Hf3Cr2Ga6 (Pmmn), (011) surface by r2SCAN => surface energy σ 1.55 J/m2
monoclinic Sr2ScF7 (#14) by r2SCAN => crystallographic density D_x 4.31 g/cm3, energy relative to competing phases -28 meV atom⁻¹, atomisation energy per atom 5.65 eV atom⁻¹
tetragonal K2NiO2 (#139) by HSE06 => V/N 20.2 A^3/atom [expt.: volume 20.06 Å³/atom (diffraction)]
orthorhombic ScNiSi3 (#65) by r2SCAN => crystallographic density D_x 4.14 g/cm3, energy relative to competing phases -22 meV atom⁻¹, atomisation energy per atom 5.18 eV atom⁻¹, electronic DOS g(E_F) 0.24 per eV per atom [expt.: ScNiSi3 (Amm2): density 4.09 g/cm³ (measured density)]
monoclinic CuBeGaSe3 (#8) by r2SCAN => total magnetic moment per atom 0.00 μ_B/atom
HgCr2S4 (Fd-3m) by r2SCAN => compression modulus 89 GPa
triclinic Fe21O23 (#1) by r2SCAN+U+rVV10 => formation energy per atom -1.48 eV atom⁻¹
hexagonal NaHgSb (#186), (0001) surface by r2SCAN => surface energy σ 0.32 J/m2
trigonal CaAg2Te2 (#164) by r2SCAN+rVV10 => V/N 27.0 A^3/atom
tetragonal BeZnSi2P4 (#121), (110) surface by r2SCAN (remark: may be polar) => surface energy σ 1.20 J/m2
tetragonal VMo2O6 (#136) by r2SCAN+U => max. atomic moment 1.14 Bohr magnetons, magnetisation μ_0M 0.59 T, absolute value of the spin polarization at E_F 100 %, magnetic energy difference ΔE = E_other − E_FM (lowest-energy other order) 17 meV per magnetic atom
orthorhombic BaSiN2 (#64) by derived from r2SCAN and from AFQMC on cohesion (with the RPA's size correction) => E_coh/V (AFQMC) 0.357 eV/Å³
rock-salt BaO (Fm-3m) by r2SCAN => V/N 21.3 A^3/atom
monoclinic SbB3O6 (#5) by r2SCAN+rVV10 => V/N 10.7 A^3/atom
triclinic RbSeS4 (#2) by HSE06 => calculated band gap E_g 1.76 eV
orthorhombic Pt5Al3 (#55) by r2SCAN => modulus of rigidity (G) 71 GPa, modulus of elasticity 192.6 GPa
epsilon-Fe5Al8, (100) surface by r2SCAN => electron work function 4.06 eV
ZnMnTi2O6 (R3) by r2SCAN+U => crystallographic density D_x 4.88 g/cm3, energy relative to competing phases 9 meV atom⁻¹
monoclinic V6W3Mo (#11) by PBEsol => modulus of rigidity (G) 54 GPa, modulus of elasticity 151 GPa
orthorhombic Rb2LiVS4 (#70) by an optimally tuned hybrid with spin-orbit coupling => calculated band gap E_g 3.44 eV
triclinic Ag4Hg3Sn2Se9 (#1), (010) surface by r2SCAN+rVV10 (remark: perhaps lowered by a distortion) => surface energy σ 0.37 J/m2
Mn5GeB2 (I4/mcm) by r2SCAN+DMFT at 600 K with a fixed double counting => magnetic-ion share of the DMFT DOS at the gap edge where that share is smaller (0 if gapless or if a wide band sets the gap) 0.00 %
triclinic Ca4ZrN4 (#2), (100) surface by r2SCAN+rVV10 => surface energy σ 1.30 J/m2
rhombohedral NaVO2 (#166), (10-14) surface by r2SCAN => ionisation energy 2.59 eV
triclinic CuSb2F12 (copper(II) hexafluoroantimonate) (#2), (101) surface by r2SCAN+rVV10 => surface energy σ 0.24 J/m2
rock-salt cesium fluoride by HSE06 => calculated band gap E_g 7.38 eV [expt.: band gap 9.9 eV]
orthorhombic GaSI (#58) by derived from G₀W₀@r2SCAN => calculated minimum direct G0W0 band gap without excitonic effects 2.75 eV
MnFeGe2 (P21), (210) surface by r2SCAN => surface energy σ 1.03 J/m2
K3OBr (Pm-3m) by diffusion Monte Carlo on cohesion (with LDA's fixed nodes) => E_coh (DMC) 2.85 eV atom⁻¹
zinc-blende cadmium selenide (#216) by r2SCAN => calculated band gap E_g 1.04 eV [expt.: band gap 1.7 eV (sphalerite, 300 K, direct)]
monoclinic Pd5Se4 (#14) by r2SCAN => modulus of rigidity (G) 30 GPa, modulus of elasticity 82 GPa
P4Se5 (Pna21), (010) surface by r2SCAN+D4 (remark: perhaps lowered by a distortion) => surface energy σ 0.09 J/m2